Computed values

KSnSb (P63mc) by r2SCAN+rVV10 => bulk elastic modulus 26 GPa
monoclinic Hf$_4$CO (P2$_1$/c), Br$_{\mathrm{i}}$ by r2SCAN => Br–host binding energy for a single guest atom -2.49 eV, volume change on inserting one Br atom 17.7 Å3, change in the cell's net magnetic moment due to a single bromine interstitial 0.00 μB
triclinic La$_3$Re$_2$O$_9$ (lanthanum rhenium oxide) (P$\bar{1}$) by r2SCAN+rVV10 => crystal density 8.04 g/cc, energy above the lowest-energy combination of other phases -6 meV per atom, cohesive energy 6.82 eV atom⁻¹
tetragonal Fe$_2$RhB$_2$ (iron rhodium boride) (P4/mbm) by r2SCAN (remark: the magnetic order is undecided) => largest site-resolved magnetic moment 2.54 μB, J$_s$ 1.39 T, magnitude of the spin polarization at the Fermi level 41 %, energetic preference for ferromagnetism over the lowest-lying alternative ordering 2 meV per magnetic atom
monoclinic La$_6$As$_5$Te (C2/m) by PBEsol => shear elastic modulus 41 GPa, Young's modulus 102 GPa
monoclinic SnIrS (tin iridium sulfide) (P2$_1$/c) by r2SCAN => crystal density 10.06 g/cc, energy above the lowest-energy combination of other phases -20 meV per atom, cohesive energy 4.96 eV atom⁻¹
rhombohedral Ta$_2$W$_2$O$_{11}$ (tantalum tungsten oxide) (R$\bar{3}$m), Mn$_{\mathrm{Ta}}$ by the study of a defect (r2SCAN+rVV10, against HSE06's band edges) => defect formation energy E$_f$ (E$_F$ at midgap, most favorable chemical potentials) 1.52 eV, mid-gap defect formation energy minimised over sites and allowed chemical potentials 1.52 eV
rhombohedral Cu$_2$Cd$_3$P$_{10}$ (copper cadmium phosphide) (R3m), (11$\bar{2}$0) face by r2SCAN+rVV10 => E$_{vac}$ − E$_{VBM}$ 5.30 eV
tetragonal Ta$_8$Rh$_7$GaSr$_{16}$O$_{48}$ (I4/m) by r2SCANh => total magnetic moment per atom 0.00 μB per atom
monoclinic KGdC$_2$O$_6$ (C2/c) by an estimate of Ce³⁺'s light (PBEsol ΔSCF and a learned potential's force constants) => estimated Ce³⁺ Stokes shift 0.29 eV, predicted full width at half maximum of each of the two Ce³⁺ emission sub-bands at 300 K 230 meV
orthorhombic MgMnAlO$_4$ (magnesium manganese aluminum oxide) (Imma), neutral V$_{\mathrm{O}}$ by r2SCAN => vacancy-induced change in total magnetic moment 0.00 μB
CaNiAl4 (Pmma) by r2SCAN => V/N 17.4 Å^3/atom